formula & space group & system & functional & remark & result & observed \\
\hline
Ti$_{2}$CN & R$\bar{3}$m & - & r2SCAN+rVV10 & - & density 5.19 g/cm³; energy above competing phases 2 meV/atom; cohesive energy 7.14 eV/atom; states at Fermi level 0.33 per eV per atom & - \\
fluorite-type MgF2 & Fm-3m & - & PBEsol, harmonic & - & lowest optical phonon at Γ (negative if imaginary) by PBEsol 252 cm⁻¹; highest phonon at Γ without the LO shift by PBEsol 392 cm⁻¹; lowest phonon among the waves that double the cell (negative if imaginary) by PBEsol -140 cm⁻¹; most imaginary phonon (negative, or 0 if there is none) by PBEsol -140 cm⁻¹; top of the phonon spectrum by PBEsol 539 cm⁻¹ & MgF2 (P42/mnm): highest zone-centre phonon = 515 cm⁻¹ (polarized Raman scattering at room temperature) \\
Na5Bi2H & Immm & - & DFT-r2SCAN & - & density 4.02 g/cm³; energy above competing phases 81 meV/atom; states at Fermi level 0.02 per eV per atom & - \\
lanthanum ruthenium aluminum germanide LaRu$_{2}$AlGe & I4mm & - & DFT-r2SCAN & - & computed band gap 0.00 eV & - \\
La5YF18 & C2 & - & DFT-PBEsol & - & volume 13.1 Å³ per atom & - \\
Ca$_{6}$PbSBr$_{6}$Cl$_{6}$ & R$\bar{3}$ & temperature: 200 & DFT-r2SCAN & - & share of the heat-carrying phonons' scattering that is by four-phonon collisions at 200 K by the Boltzmann equation in r2SCAN 9 %; free path beyond which half of the heat is carried at 200 K by the Boltzmann equation in r2SCAN 26.3 nm & - \\
LiSr$_{2}$Be(B$_{2}$O$_{5}$)(BO$_{3}$) & P2$_{1}$/c & - & DFT-r2SCAN & - & hole mass in the heaviest direction 45.18 mₑ; holes' distance to the next band at their edge 0.01 eV; electrons' least distance to the next band, among the states near their edge 0.86 eV; holes' least distance to the next band, among the states near their edge 0.00 eV; distance from the electrons' edge to the other spin's 0.00 eV; distance from the holes' edge to the other spin's 0.00 eV & - \\
lithium magnesium aluminum silicide Li$_{4}$Mg$_{2}$AlSi & P3m1 & - & DFT-r2SCAN & - & density 1.48 g/cm³; cohesive energy 2.40 eV/atom; states at Fermi level 0.229 per eV per atom & - \\
LiBe$_{2}$BS$_{4}$ & Pmn2$_{1}$ & - & r2SCAN, at 0 K, by one route & - & spontaneous polarisation 75.8 μC/cm² & - \\
ordered HgIn$_{2}$Se$_{0.5}$S$_{3.5}$ & R3m & gap: HSE06, wavelength: 589, thickness: 500 & r2SCAN with independent particles and HSE06's gap, where absorption reaches 1 per μm & by direct transitions alone, 0.26 eV above the indirect gap & photon energy at which absorption reaches 1 per μm 1.46 eV & - \\
lanthanum nickel hydride LaNi$_{5}$H$_{4}$ & P3m1 & - & DFT-r2SCAN & - & density 7.55 g/cm³; energy above competing phases 145 meV/atom; cohesive energy 3.84 eV/atom; states at Fermi level 0.42 per eV per atom & - \\
RhO(OH) (rhodium oxyhydroxide) & Pmn2$_{1}$ & - & DFT-r2SCAN & - & electronic permittivity by r2SCAN 8.99 & - \\
barium rhodium iridium phosphide BaRhIrP$_{2}$ & I$\bar{4}$m2 & - & phonons alone in PBEsol, at 300 K & - & mean free path of electrons at 300 K 4.9 nm & - \\
SrIBr & Pnma & - & r2SCAN+rVV10 & - & density 4.93 g/cm³; energy above competing phases -16 meV/atom; cohesive energy 3.84 eV/atom & - \\
strontium tin selenide Sr$_{2}$SnSe$_{4}$ & Ama2 & - & DFT-HSE06 & - & computed band gap 2.46 eV & - \\
GePN$_{3}$ & Cc & - & DFT-r2SCAN & - & computed band gap 4.36 eV & - \\
Zr13Ni3Cu17Al & P1 & - & DFT-r2SCAN & - & formation energy -0.23 eV per atom & - \\
LaNi3Pt2 & Cmmm & - & DFT-r2SCAN & - & formation energy -0.60 eV per atom & - \\
CdSb2Br2 & R-3m & - & r2SCAN+rVV10 & - & density 5.31 g/cm³; energy above competing phases 40 meV/atom; cohesive energy 2.54 eV/atom & - \\
LiCd$_{2}$BrCl$_{4}$ & Cm & - & r2SCAN+D4 & without LO-TO splitting & highest zone-center phonon 268 cm⁻¹ & - \\
cesium molybdenum oxide Cs$_{2}$Mo$_{3}$O$_{10}$ & C2/c & - & DFT-r2SCAN & - & magnetic moment 0.00 μB per atom & - \\
sodium chromium telluride NaCrTe$_{2}$ & P$\bar{3}$m1 & - & DFT-r2SCAN & the magnetic order is undecided & magnetic moment 0.00 μB per atom & saturation moment per atom = 0.65 μB (single crystal, in a saturating field, 2 K, SQUID magnetometry) \\
CaAu$_{2}$ intermetallic & Imma & - & DFT-PBEsol & - & logarithmic mean energy of the phonons that couple 6.6 meV; product of λ and the phonons' mean square energy 29 meV² & - \\
bismuth indium sulfide BiInS$_{3}$ & R3m & - & optB86b-vdW & - & magnetic moment 0.00 μB per atom & - \\
K2PtH2 & Fddd & - & DFT-r2SCAN & - & magnetic moment 0.00 μB per atom & - \\
Sr3Ag2O4Cl2 & I4/mmm & - & anisotropic Eliashberg theory in PBEsol & - & superconducting temperature by anisotropic Eliashberg theory 0.0 K & - \\
Bi$_{2}$SeS$_{2}$ & P$\bar{3}$m1 & - & r2SCAN+rVV10 & - & magnetic moment 0.00 μB per atom & - \\
Na$_{2}$O$_{2}$ (sodium peroxide) & P$\bar{6}$2m & - & r2SCAN+rVV10 & - & density 2.71 g/cm³; energy above competing phases -83 meV/atom; cohesive energy 3.23 eV/atom & density = 2.6 g/cm³ (hexagonal) \\
Cd4AlPS4 & I-4 & - & r2SCAN, averaged at 300 K & - & mean hole mass 1.77 mₑ & - \\
RbH$_{2}$I$_{2}$Br & Cm & - & r2SCAN+rVV10 & - & formation energy -0.65 eV per atom & - \\
scandium indium oxide Sc$_{3}$InO & Pm$\bar{3}$m & - & DFT-PBEsol & - & resistivity at 300 K of a square wire 8 nm wide 41.2 μΩ cm & - \\
SrPd$_{2}$In$_{2}$ intermetallic & I4/mmm & - & DFT-PBEsol & - & volume 23.5 Å³ per atom & - \\